First-principles data

GeSSb2Te3, isolated sheet, uniaxially strained in-plane by +3%, normal to a shortest lattice vector by PBEsol (remark: doubtful: the gap is so narrow that the bands may be inverted) → electron effective mass m* 0.16 mₑ
O2RhS2Sr2 in #139 by MACE-MPA-0 (machine-learned potential) → lowest ω_opt(Γ) (< 0 if imaginary) -84.09 cm^-1
ordered NiSi0.25Ge0.75 in #6, +2% strain applied along the [010] axis by r²SCAN → atomic volume 13.0 Å^3/atom
YLuO3 (yttrium lutetium oxide) in #161 by mBJ → theoretical lowest direct bandgap 6.675 eV
BInN4Sc2 in #8 by PBEsol (remark: doubtful) → average high-frequency dielectric constant 8.195, mean long-wavelength refractive index 2.863
Ba2SrSi6N2O12 in P3, at 12 GPa by GLLB-SC → orientationally averaged effective hole mass (harmonic average) 2.300 mₑ
Fe3CoB2 in Fmm2 by PET-OMat-S (machine-learned potential) → incompressibility 237 GPa
sigma-phase AlTa2, under 7.5 GPa pressure by PBE → density of states within about 0.4 eV of the Fermi energy 0.613 states/eV per atom
M'-DyO4Ta, biaxially strained by -1% in the (010) plane by PBEsol → atomic volume 12.1 Å^3/atom [expt.: unstrained DyO4Ta (P2/c): volume = 12.36 Å³/atom (diffraction)]
CsCl-type CsI, under 4.5 GPa pressure by PET-OMat-S (machine-learned potential) → atomic volume 39.8 Å^3/atom [expt.: CsI (Pm-3m) at ambient pressure: volume = 47.62 Å³/atom (diffraction)]
KLi2BN2 in I4/mmm, +1.5% biaxial strain in the (110) plane, other dimensions held by LDA → static k value 12.5
TiNbO4 in I-4m2, +1.5% uniaxial strain along [100] by PBE → net magnetization 0.11 μB per atom
Mg3Sc2N4 (magnesium scandium nitride) in #15 by revTPSS → electron effective mass m* 0.32 mₑ
Ti-Zn compound Ti3Zn in #25, biaxially strained by +0.75% in the (001) plane by LDA (VWN) → theoretical electronic band gap 0.00 eV
2H-AsIn, biaxially strained by -0.5% in the (0001) plane by SevenNet-0 (machine-learned potential) → total energy per atom referenced to zero strain 0.331 meV per atom, average in-plane normal stress (+ tensile, − compressive) -0.365 GPa
Ta3Cr3N4 (tantalum chromium nitride) in #99 by PET-OMat-S (machine-learned potential) → atomic volume 10.8 Å^3/atom
B2NP in P-6m2 by HSE06@PBE → theoretical electronic band gap 0.68 eV
TiSiC2 in P63mc by PBE → orientationally averaged effective hole mass (harmonic average) 0.554 mₑ
ordered Hf0.5Zr0.5S2 in #59 by SevenNet-l3i5+D3(BJ) (machine-learned potential) → enthalpy of formation -1.48 eV/atom
PtSnO2 (platinum tin oxide) in #166 by PET-MAD-S 1.6 (machine-learned potential) → elastic tensor component C44 14.58 GPa, polycrystalline Poisson's ratio ν (Hill average) 0.411, isotropic aggregate VP 4.187 km/s, transverse elastic wave velocity in the polycrystal 1.631 km/s, Debye temperature from elastic wave velocities 226.1 K
SSe5Sn3 in #156, -1.5% strain applied along the [0001] axis by PET-OMat-S+D3(BJ) (machine-learned potential) → atomic volume 24.8 Å^3/atom
Ba2ZrTiO6 (barium zirconium titanium oxide) in #25, biaxially strained by +1% in the (001) plane by WC → atomic volume 14.0 Å^3/atom
Ga6In2Se5Te3 in #156, under 0.5 GPa pressure by r2SCAN+D3(BJ) → electron effective mass m* 0.13 mₑ
Zr2Ti2NbN5 (zirconium titanium niobium nitride) in #71, under 16 GPa pressure by PBEsol → unit-cell edge length a 3.047 Å, lattice constant b 4.335 Å, lattice constant c 15.27 Å, mass density 7.264 g cm⁻³, mean nearest-neighbour (NN) spacing 2.132 Å, d_min(Ti–first shell) 2.114 Å